How well do first-principles methods describe Ce2CoGa9Ge2 (P4/nmm)?

Volume: calculated: r²SCAN 18.75 Å³/atom | experiment: 19.04 Å³/atom (173 K, diffraction)